First-principles data

PBEsol predicts that the (001) surface of Ni3Sn2Sb2 (C2/m) (10.1 Å film) has an electron work function of 4.24 eV.
r²SCAN predicts that a thin film exposing the (0001) face of Hf-Sn compound HfSn2 (about 13 Å thick) has an electron work function of 4.03 eV.
r²SCAN predicts that ordered NiGe0.5Si0.5 (010) (No. 26) (11.3 Å film) has an electron work function of 4.39 eV.
WC predicts that the (110) surface of Ni2GaAl (Fm-3m) (4.1 Å film) has an electron work function of 4.71 eV.
PBE gives the (100) surface of TiGeSi (Fdd2) (6.1 Å film) an electron work function of 4.00 eV.
PBEsol+D3(BJ) predicts that fluorite-type CuAl2 (110) (10.1 Å film) has an electron work function of 4.48 eV.
r²SCAN gives the (10-10) surface of Ti3CN2 (P-3m1) (5.2 Å film) an electron work function of 3.88 eV.
PBE predicts that CoPdO2 delafossite (10-10) (5.8 Å film) has an electron work function of 5.08 eV. Measurements on CoPdO2 (R-3m) find a work function of 7.8 eV (single crystal, (0001) face, scanning tunnelling microscopy).
SCAN gives bcc W (110) (6.7 Å film) an electron work function of 4.93 eV. Experimentally, it has a work function of 5 eV (single crystal, (110) face, thermionic emission).
PBE+D3(BJ) predicts that a 2D sheet of ZrMo2S6 (zirconium molybdenum sulfide) (No. 8) (1 layer) has an electron work function of 5.94 eV.
r²SCAN gives the (010) surface of WMoSi4 (P21/m) (9.1 Å film) an electron work function of 4.26 eV.
PBEsol gives the (110) surface of MoB (I41/amd) (6.5 Å film) an electron work function of 4.67 eV.
PBEsol gives ordered Sc0.6Ga0.4N (001) (No. 12) (4.9 Å film) (remark: doubtful) an electron work function of 5.04 eV.
PBEsol predicts that the (110) surface plane of NbSb2 (niobium antimonide) (No. 12) (10.0 Å film) has an electron work function of 4.66 eV.
PBE gives orthorhombic NiSi (100) (No. 62) (7.6 Å film) an electron work function of 4.65 eV. As measured, NiSi (Pnma) has a work function of 4.82 eV.
RPBE predicts that face-centered cubic Pt (001) (5.9 Å film) has an electron work function of 5.50 eV. In the lab, Pt (fcc, Fm-3m) shows a work function of 5.32 eV.
r²SCAN+rVV10 gives the (001) surface plane of Co-Ru compound CoRu (No. 63) (11.7 Å film) (remark: doubtful) an electron work function of 5.13 eV.
PBE gives a thin film exposing the (100) face of In-Bi compound InBi (about 10 Å thick, with As for the outermost Bi) an electron work function of 4.24 eV.
PBEsol gives the (11-20) surface plane of Ru-Ni-Al compound RuNiAl4 (No. 166) (8.1 Å film) an electron work function of 4.53 eV.
LDA predicts that the (100) surface plane of YSc5N6 (yttrium scandium nitride) (No. 12) (4.9 Å film) has an electron work function of 3.77 eV.
PBE predicts that the (110) surface plane of Ti3Sn2Sb2 (titanium tin antimonide) (No. 12) (8.0 Å film) has an electron work function of 3.83 eV.
PBE gives the (11-20) surface plane of TiNb2MoN4 (titanium niobium molybdenum nitride) (No. 187) (5.8 Å film) an electron work function of 3.66 eV.
r²SCAN gives NiAs-type NiS (11-20) (6.8 Å film) an electron work function of 5.06 eV.
PBEsol predicts that the (010) surface plane of TcO2 (technetium oxide) (No. 14) (9.5 Å film) has an electron work function of 5.60 eV.